SnGe₄Se₂Te₃ (space group Cm, No. 8), (010) face, slab thickness = 4.1 Å
functional: DFT (LDA)
calculated E_g: 0.62 eV

HfSnS₄ (space group Imma, No. 74)
functional: hybrid DFT (HSE06)
calculated E_g: 1.22 eV

MnSb (space group P6₃/mmc, No. 194)
functional: DFT (PBEsol)
calculated E_g: 0.00 eV

HfSSe (space group P2₁/m, No. 11), atomically thin sheet, 1-layer
functional: WC
calculated E_g: 0.73 eV

AgAl3 (space group R-3m), (010) surface, 5.8 Å film
functional: DFT (PBEsol)
calculated E_g: 0.00 eV

CuAl₄ (space group Immm, No. 71), (001) face, slab thickness = 14.0 Å
functional: revPBE
calculated E_g: 0.00 eV

BiSbSTe₂ (space group R3m, No. 160)
functional: PBE+D3(BJ)
calculated E_g: 0.18 eV

alpha-PbO2-type GeO2 (space group Pbcn), (001) surface, 7.2 Å film
functional: DFT (PBEsol)
calculated E_g: 2.04 eV
observed: bulk GeO2 (rutile, P42/mnm): band gap 4.68 eV

ZnPt (space group P2₁3, No. 198), (001) face, slab thickness = 7.3 Å
functional: DFT (PBEsol)
calculated E_g: 0.00 eV

Ga₃PAsSb (space group Imm2, No. 44), (100) face, slab thickness = 4.0 Å
functional: DFT (LDA)
calculated E_g: 0.82 eV

C (space group Fd3̄m, No. 227), (111) face, 16.4 Å slab, dangling bonds saturated with H
functional: DFT (PBE)
remark: doubtful
calculated E_g: 4.58 eV
observed: bulk C (diamond, Fd-3m): band gap 5.48 eV (298 K)

PbF₄ (space group I4/mmm, No. 139)
functional: DFT (LDA)
calculated E_g: 1.90 eV

Sn₃Se₂Te (space group Immm, No. 71), (100) face, slab thickness = 6.5 Å
functional: DFT (r2SCAN)
calculated E_g: 0.00 eV

zincblende AlN, (110) face, slab thickness = 9.3 Å
functional: HSE06@PBE
calculated E_g: 3.93 eV
observed: bulk AlN (zincblende, F-43m): band gap 5.4 eV (298 K)

wurtzite MgO (space group P6₃mc, No. 186), (112̄0) face, slab thickness = 9.9 Å
functional: HSE06@PBE
calculated E_g: 4.74 eV
observed: bulk MgO (phase not stated): band gap 7.8 eV (bulk value, approximate)

CoNi₂Al₃ (space group P4/mmm, No. 123), (110) face, slab thickness = 6.0 Å
functional: DFT (PBEsol)
calculated E_g: 0.00 eV

In₃GaO₆ (space group R3, No. 146)
functional: DFT (PBEsol)
calculated E_g: 1.32 eV

Cd2SeTe (space group Pmn21)
functional: GLLB-SC
calculated E_g: 0.98 eV

Sn₂SSe, atomically thin sheet
functional: hybrid DFT (HSE06)
remark: doubtful: the step to a band edge, which was taken from another method's bands, may not hold here
calculated E_g: 1.52 eV

GeSi₃O₈ (space group Immm, No. 71)
functional: PBE0@PBE
calculated E_g: 6.27 eV

B₈P₃N₅ (space group Cm, No. 8)
functional: DFT (PBEsol)
calculated E_g: 0.98 eV

Cs₄SnTe₃S (space group R3m, No. 160)
functional: DFT (PBEsol)
calculated E_g: 1.37 eV

ferroelectric LiTaO3 (space group R3c)
functional: HSE06@PBE
calculated E_g: 5.66 eV
observed: band gap 4.53 eV (powder, diffuse reflectance)

thortveitite-type In₂Si₂O₇
functional: HSE06@PBE
calculated E_g: 5.02 eV

Cs3RbBr2I2 (space group R-3m)
functional: PBEsol0
calculated E_g: 5.52 eV

sphalerite-type CdSe
functional: PBE0
calculated E_g: 1.92 eV
observed: band gap 1.7 eV (sphalerite, 300 K, direct)

Sc₁₀InGaN₁₂ (space group C2/m, No. 12)
functional: DFT (PBE)
calculated E_g: 0.44 eV

BNbO4 (space group I41/amd)
functional: DFT (PBEsol)
calculated E_g: 2.76 eV

Sb₂TeS₂, atomically thin sheet
functional: HSE06+D3(BJ)
calculated E_g: 1.12 eV

BiTaTe4 (space group Pmn21), (100) surface, 7.7 Å film
functional: hybrid DFT (HSE06)
calculated E_g: 0.99 eV

AuCu2AsSe3S (space group Cm)
functional: DFT (LDA)
calculated E_g: 0.00 eV

InGa₂AlPN₃ (space group Pm, No. 6)
functional: DFT (PBEsol)
calculated E_g: 0.00 eV